Computed values

Task: estimate the r²SCAN result for Ta$_{6}$WC$_{7}$ (C2/m, monoclinic).
Answer: minimum distance between any two atoms 2.208 Å

Q: What does DD-RSH-CAM give for MgCdSe2 (P-4m2)?
A: The calculated largest eigenvalue gap in the neighborhood of the Fermi level is 3.101 eV and the calculated gap between the highest occupied and lowest unoccupied levels is 3.101 eV.

Q: What does r²SCAN give for CrMn$_{2}$C (Cmcm, orthorhombic)?
A: The DOS near E$_{F}$ (about ±0.4 eV) is 0.940 states/eV per atom.

Task: estimate the r²SCAN result for the (100) surface of CaLa2Ni2 (Cmmm) (4.1 Å film).
Answer: DOS near E$_{F}$ (about ±0.2 eV) 0.765 states/eV per atom

Task: estimate the HSE06 result for a neutral S-on-Se antisite in Zn3S2Se (I-4m2) (30-atom cell, from the pure elements).
Answer: energy of formation -0.23 eV

When bulk Ga2O3 (α (corundum), R-3c) is measured, the smallest direct gap is 5.3 eV.
Q: What does HISS give for a (11-20)-oriented corundum-type gallia surface (10.0 Å film)?
A: The calculated direct band gap is 4.337 eV.

Task: estimate the HSE06 result for Sc4InGaON5 (P1) (close pair).
Answer: calculated gap between the highest occupied and lowest unoccupied levels 0.000 eV

Q: What does rev-vdW-DF2 give for a neutral vacancy on the W sublattice (site 1 of 2) in TaNbW$_{2}$Se$_{8}$ (P3m1, trigonal) (36-atom cell)?
A: The DOS near E$_{F}$ (about ±0.4 eV) is 0.612 states/eV per atom.

Q: What does r²SCAN give for the (0001) surface of Bi2S3 (R-3c) (9.3 Å film)?
A: The E$_{vac}$ − E$_{VBM}$ is 4.94 eV.

Q: What does MS0 give for a (010)-oriented Cd$_{4}$ZnSeTe$_{4}$ surface (Cm, monoclinic) (8.9 Å film)?
A: The electron affinity is 3.79 eV.

Task: estimate the AM05 result for a substitutional As impurity at the Te site in HgZnSTe (P6$_{3}$mc, hexagonal) (1 in 8) (remark: doubtful: it includes the strain energy of another functional's geometry).
Answer: energy of substitution 1.12 eV

Task: estimate the rev-vdW-DF2 result for a substitutional Se impurity at the N site in delta′-niobium(III) nitride (1 in 18).
Answer: DOS near E$_{F}$ (about ±0.4 eV) 0.235 states/eV per atom

Q: What does PBEsol give for a substitutional Ag impurity at the In site in MgAuIn (F-43m, cubic) (1 in 16) (remark: doubtful)?
A: The energy of substitution is 0.64 eV.

Q: What does MACE-MPA-0 (machine-learned potential) give for a (100)-oriented Au$_{6}$In$_{2}$Sn surface (C2/m, monoclinic) (8.7 Å film)?
A: The surface energy is 0.57 J/m2.

Task: estimate the LDA result for a (100)-oriented ScAsS surface (P4/nmm, tetragonal) (10.9 Å film).
Answer: electron affinity 4.70 eV

Q: What does HISS give for Cu$_{2}$NiAsS$_{4}$ (I-42m, tetragonal)?
A: The calculated energy gap is 0.00 eV.

Q: What does r²SCAN give for a substitutional Nb impurity at the Ta site in Zr$_{3}$TaSi$_{2}$ (Fmm2, orthorhombic) (1 in 6)?
A: The DOS near E$_{F}$ (about ±0.4 eV) is 0.430 states/eV per atom.

Q: What does optB88-vdW give for a (11-20)-oriented Ag$_{2}$Al$_{7}$ surface (P-31m, trigonal) (5.1 Å film)?
A: The work function φ is 4.14 eV.

Q: What does MACE-MPA-0 (machine-learned potential) give for a (110)-oriented VNiGa$_{2}$ surface (P4/mmm, tetragonal) (5.7 Å film)?
A: The surface energy is 1.30 J/m2.

Q: What does r²SCAN give for a (110)-oriented MgPd$_{2}$Cu surface (Fm-3m, cubic) (10.7 Å film)?
A: The work function φ is 4.29 eV.

Task: estimate the r²SCAN result for Ti$_{2}$W$_{2}$Co$_{3}$PtSi$_{8}$ (C2/m, monoclinic).
Answer: V/N 13.5 Å³/atom

Q: What does r²SCAN give for a neutral Te vacancy (next to 1 Hg and 3 Mg) in Mg2HgZnTe4 (Pm) (32-atom cell)?
A: The average outward displacement of the defect's nearest neighbors is -0.284 Å and the largest atomic shift in the host crystal is 1.652 Å.

Task: estimate the PBEsol result for a (100)-oriented BaCaZnBi$_{2}$ surface (Cmc2$_{1}$, orthorhombic) (4.8 Å film).
Answer: surface energy 0.64 J/m2

In experiments on FeCl3 (R-3), the ordered moment is 4.3 μB (for Fe, 4.2 K, neutron diffraction).
Task: estimate the r2SCAN+D3(BJ) result for FeCl$_{3}$ (iron trichloride) (P1, triclinic).
Answer: largest atomic spin magnetic moment 3.840 μB